DFT results

1. Li2NiW2O8 [No. 2], ε_biax = -1.5% in the (010) plane: DFT-PBE largest single-site spin moment (m_max) 1.627 μB; vs experimental value: unstrained Li2NiW2O8 (triclinic, P-1): ordered moment 1.8 μB (for Ni, 1.5 K, neutron powder diffraction)
2. GaAlN2 [No. 156]: PET-OMat-S (machine-learned potential) speed of sound (shear waves, polycrystal) 5.038 km/s, Debye temperature (elastic) 743.0 K
3. Sr2CaTa3O9 [No. 65]: MACE-MPA-0 (machine-learned potential) average volume per atom 13 Å³/atom
4. TiHf2TaO8 [Pmmm]: DFT (LDA) (remark: doubtful) average DOS within approximately ±0.4 eV of the Fermi level 0.316 states/eV per atom
5. GaAl6PAs6 [No. 8]: PET-MAD-S 1.6 (machine-learned potential) Voigt–Reuss–Hill shear modulus 40.82 GPa, E_Hill 102.2 GPa, Poisson's ratio νH in the Hill approximation 0.252, Vickers hardness HV from an empirical formula 6.164 GPa, longitudinal wave velocity of the polycrystalline aggregate 5.736 km/s, speed of sound (shear waves, polycrystal) 3.301 km/s
6. HgInGaS4 [No. 39]: DFT-PBEsol CBM effective mass 0.15 m0
7. BeMgO2 [No. 156]: DFT-PBE (remark: doubtful) orientationally averaged effective hole mass (harmonic average) 2.977 m0
8. Ga2Al4PAs5 [No. 156], sheared by +2.4% between the [0001] and [1-100] axes: HSE06@PBE theoretical band-gap energy 1.8 eV
9. Hf2CSi [No. 166], sheared by +3.38% between the [11-20] and [0001] axes: DFT-PBE average DOS within approximately ±0.2 eV of the Fermi level 0.367 states/eV per atom, ΔE vs. the undeformed cell 4.520 meV per atom, shearing stress (τ) 2.732 GPa
10. Si2CGe [R3m]: SevenNet-l3i5 (machine-learned potential) formation energy per atom 0.3 eV atom⁻¹
11. strontium acetylide-II: DFT-PBEsol average volume per atom 19 Å³/atom; vs experimental value: volume 19.25 Å³/atom (diffraction)
12. TlCl [Pm-3m]: DFT (LDA) K0 37 GPa; vs experimental value: bulk modulus 23.6 GPa (cubic, single crystal, 293 K, from single-crystal elastic constants)
13. monoclinic InGaO3, ε_biax = +1.6% in the (001) plane: DFT (LDA) theoretical band-gap energy 1.3 eV; vs experimental value: unstrained InGaO3 (β-Ga2O3 type, C2/m): band gap 3.3 eV (approximate)
14. Hf3Nb3C2N4 [No. 12], C2/m configuration, 50% heteroatomic pairs: revTPSS (remark: doubtful: it includes the strain energy of another functional's geometry) formation energy per atom -1.3 eV atom⁻¹
15. CoCu3 [No. 47]: DFT-PBE density 8.887 g cm⁻³, average nearest-neighbour interatomic distance 2.494 Å, lattice constant a 2.494 Å, lattice parameter b 3.658 Å, length of lattice vector c 5.112 Å, Co-site bond length averaged over the 12 nearest neighbours 2.540 Å
16. ZrSn3S7Se, ultrathin sheet: HSE03 ionisation energy 7.0 eV
17. Ba2SnTiO6 [P4/mmm], +1% uniaxial strain along [100]: DFT-PBE average volume per atom 14 Å³/atom
18. HfZr2TiSe8 [No. 111]: DFT-PBEsol average volume per atom 23 Å³/atom
19. 27R-carborundum [No. 160], ε_biax = +1% in the (0001) plane: DFT-PBEsol CBM effective mass 0.39 m0; vs experimental value: unstrained SiC (phase not stated): electron mass 0.6 m_e
20. InAlMgO4 [No. 160]: SCAN orientationally averaged effective hole mass (harmonic average) 2.547 m0
21. thorium monophosphide [No. 221]: r2SCAN+D3(BJ)-ATM average volume per atom 22 Å³/atom; vs experimental value: ThP (Fm-3m): volume 24.69 Å³/atom (diffraction)
22. TaW3Si8 [No. 139]: MACE-MPA-0 (machine-learned potential) Voigt–Reuss–Hill shear modulus 184.7 GPa, E_Hill 456.5 GPa, c11 561.9 GPa, c12 113.9 GPa, c13 151.0 GPa, c33 650.2 GPa
23. In2GaAs2P5 [No. 160]: PET-OMat-S (machine-learned potential) (remark: without LO-TO splitting) highest-frequency Γ mode without LO–TO splitting 356 cm⁻¹
24. La2NiLiSb4 [No. 115], under biaxial strain of +2% in the (100) plane, other dimensions fixed: MACE-MPA-0 (machine-learned potential) ΔE vs. the undeformed cell 8.319 meV per atom, average in-plane stress (σxx + σyy)/2 (tensile > 0) 2.521 GPa
25. VTaSi2 [No. 47]: PET-MAD-S 1.6 (machine-learned potential) K0 162 GPa
26. In2PI [No. 160]: PBE+D3(BJ) orientationally averaged effective hole mass (harmonic average) 0.499 m0
27. InGaPSb [No. 25]: r2SCAN+D3(BJ) (remark: doubtful: the gap is so narrow that the bands may be crossed or inverted) theoretical smallest direct gap 0.049 eV
28. In2GaSe2S [Cm], +2.4% biaxial strain in the (100) plane: PET-OMat-S+D3(BJ) (machine-learned potential) ΔE vs. the undeformed cell 4.752 meV per atom, average in-plane stress (σxx + σyy)/2 (tensile > 0) 1.150 GPa
29. CdMg2As2 [No. 164]: MACE-MPA-0+D3(BJ) (machine-learned potential) formation energy per atom -0.4 eV atom⁻¹
30. In2Ga3Sb5 [No. 160]: DFT-PBEsol average volume per atom 31 Å³/atom
31. Ti6Fe7Cd16 [No. 225]: DFT-PBE lattice constant a 12.89 Å
32. NiRu [No. 123], lattice fixed to that of NiFe: CHGNet 0.3.0 (machine-learned potential) (remark: without LO-TO splitting) highest-frequency Γ mode without LO–TO splitting 283 cm⁻¹